Simulation summary

Task: estimate the HSE06@PBE result for a (10-10) surface slab of InN (t ≈ 12 Å, outermost In atoms replaced with Al).
Answer: computed direct band gap 1.127 eV

Q: What does DFT-PBE give for the (010) surface of RuNiSi2 in Pmn21 (10.9 Å film)?
A: The work function Φ is 4.6 eV.

Q: What does DFT-PBEsol give for NiAs-type CrSb in P6_3/mmc?
A: The electronic DOS in a window of about ±0.4 eV centered on the Fermi energy is 0.549 states/eV per atom, the spin polarization P close to the Fermi level is 36.76 % and the largest local spin magnetic moment μ_spin is 2.876 μB.
Experimentally, it has an ordered moment of 2.7 μB (B8_1 (NiAs type), for Cr, given as 2S, below Neel point, neutron diffraction).

Task: estimate the DFT (LDA) result for boron on the carbon site (site 1 of 2) in Si5C4Ge in Imm2 (25% B doping).
Answer: electronic DOS in a window of about ±0.4 eV centered on the Fermi energy 0.090 states/eV per atom

Q: What does MACE-MPA-0+D3(BJ) (machine-learned potential) give for the (100) surface of GaAlP2 in Pmn21 (3.8 Å film)?
A: The γ_surf is 0.9 J/m².

Task: estimate the DFT (LDA) result for an ultrathin sheet of TiVS4 in P2/m (N = 2 layers).
Answer: electronic DOS in a window of about ±0.2 eV centered on the Fermi energy 0.589 states/eV per atom

Task: estimate the HSE06@PBE result for GeSiO4 in P2_1.
Answer: computed band gap Eg 6.5 eV

Q: What does DFT (LDA) give for a LaAgAl3(1 0 0) slab in I4mm (8.7 Å thick film)?
A: The work function Φ is 4.2 eV.

Task: estimate the DFT-PBEsol result for selenium on the nitrogen site (next to 6 Ti) in Hf2Ti3N5 in Immm (10% Se doping).
Answer: electronic DOS in a window of about ±0.4 eV centered on the Fermi energy 0.390 states/eV per atom

Task: estimate the PBE+D3 result for rock salt NaCl.
Answer: volume 22 Å3/atom
Measurements on it find a volume of 21.99 Å³/atom (293 K, diffraction).

Q: What does DFT (r2SCAN) give for α-quartz BeF2 (remark: doubtful)?
A: The volume is 11 Å3/atom.
Measurements on it find a volume of 11.21 Å³/atom (100 K, diffraction).

Q: What does DFT-PBEsol give for the neutral silicon vacancy in chalcopyrite MgSiN2 in I-42d (32-atom supercell, referenced to the pure elements)?
A: The defect formation enthalpy ΔHf is 11.8 eV.

Task: estimate the DFT (LDA) result for gallium on the silicon site in α-quartz SiO2 (sublattice concentration 1/9) (remark: doubtful: it includes the strain energy of another functional's geometry).
Answer: substitutional energy 6.2 eV

Q: What does DFT-PBEsol give for zirconium on the titanium site (site 2 of 3) in TaTi3Si4 in Pmmm (sublattice concentration 1/12)?
A: The substitutional energy is 0.1 eV.

Task: estimate the DFT (LDA) result for a CdZnSe2(0 1 0) slab in Pmc2_1 (21.6 Å thick film).
Answer: γ_surf 0.4 J/m²

Task: estimate the DFT-PBEsol result for a Mg3SSeTe(11-20) slab in P3m1 (10.6 Å thick film).
Answer: computed direct band gap 2.124 eV

Task: estimate the PET-OMat-S (machine-learned potential) result for copper on the magnesium site in Mg2CdZnO4 in P4/mmm (sublattice concentration 1/8).
Answer: substitutional energy 4.8 eV

Task: estimate the DFT (r2SCAN) result for a tetragonal YOF(1 0 0) slab (3.8 Å thick film).
Answer: mean nearest-neighbour (NN) spacing 2.147 angstrom, z_max − z_min of the slab's atomic positions 1.996 angstrom and shortest nearest-neighbor distance 2.111 angstrom

Task: estimate the DFT-PBE result for Cd3STe2 in I-4m2.
Answer: cell parameter a 4.541 angstrom, length of lattice vector c 19.04 angstrom, theoretical density 5.282 g cm⁻³, mean nearest-neighbour (NN) spacing 2.739 angstrom and shortest nearest-neighbor distance 2.634 angstrom

Q: What does rev-vdW-DF2 give for an ultrathin sheet of CdI2-type MnI2 (1 ML) (remark: not the ground state)?
A: The EA is 4.6 eV.

Q: What does DFT (LDA) give for a neutral Na vacancy (next to 3 Cl and 3 I) in Na3ClI2 in P-3m1 (24-atom cell, from the pure elements) (remark: doubtful: it includes the strain energy of another functional's geometry)?
A: The defect formation enthalpy ΔHf is 3.7 eV.

Task: estimate the DFT (r2SCAN) result for K2WBr3Cl3 in Fmm2.
Answer: enthalpy of formation -1.4 eV atom⁻¹

Q: What does DFT-PBE give for Si2GeSn in P3m1?
A: The cell parameter a is 4.115 angstrom, the length of lattice vector c is 6.805 angstrom, the theoretical density is 4.119 g cm⁻³, the mean nearest-neighbour (NN) spacing is 2.488 angstrom and the minimum pair distance r_min (H atoms omitted) is 2.445 angstrom.

Task: estimate the hybrid DFT (HSE06) result for the neutral arsenic vacancy (site 1 of 3) in In3Ga3PAs5 in Pmm2 (simulation box of 24 atoms).
Answer: computed widest DOS gap near the Fermi level EF 0.315 eV and computed energy of the lowest unoccupied state relative to the highest occupied state 0.000 eV

Task: estimate the PBEsol+D3 result for a sheet of rhombohedral BiI3 in R-3 (1 layer).
Answer: EA 4.0 eV

Task: estimate the HSE06@PBE result for Al3P2As in P3m1.
Answer: computed band gap Eg 2.0 eV

Q: What does DFT (LDA) give for a Ge3SSeTe(0 1 0) slab in Cm (4.0 Å thick film)?
A: The ionization energy is 5.1 eV.

Q: What does PBE+D3(BJ) give for an ultrathin sheet of Bi2Sb2S3Te2Se in Cm (N = 2 layers) (remark: doubtful)?
A: The EA is 4.4 eV.

Q: What does DFT (LDA) give for a B1 CaTe(1 1 0) slab (20.0 Å thick film)?
A: The γ_surf is 0.8 J/m².

Task: estimate the r²SCAN0+D4 result for Ag8SO3 in F-43m.
Answer: computed band gap Eg 2.5 eV

Q: What does DFT-PBEsol give for Y2ScAlGa4N8 in C2/m?
A: The orientationally averaged effective hole mass (harmonic average) is 0.592 m_0 and the YScGa2N4–YAlGa2N4 mixing energy (R-3m endmembers as reference) is 0.196 meV per atom.

Task: estimate the DFT (LDA) result for AlSiGeTaO8 in I-4m2.
Answer: volume 10 Å3/atom